Computed values

| Formula | Symmetry | System | Method | Remark | Result | measured |
|---|---|---|---|---|---|---|
| Ge2SeS | Pmc2_1 | - | GW (G0W0@PBEsol) | - | calculated energy gap 1.19 eV | Ge2SeS (alloy, Pnma): band gap 1.28 eV (optical absorption) |
| rocksalt CdO | - | - | SevenNet-0 (machine-learned potential) | doubtful: it includes the strain energy of another functional's geometry | formation energy per atom -1.04 eV per atom | formation enthalpy -261.1 kJ/mol |
| NbLiO3 | C2/m | - | PBE | doubtful | effective mass of electrons 1.43 m_e | - |
| GaIn3Se3S | - | free-standing 2D crystal, -1.2% equibiaxial in-plane strain | SevenNet-0 (machine-learned potential) | - | E(ε) − E(0) 2.230 meV/atom; average in-plane stress (tensile positive) -0.897 N/m | - |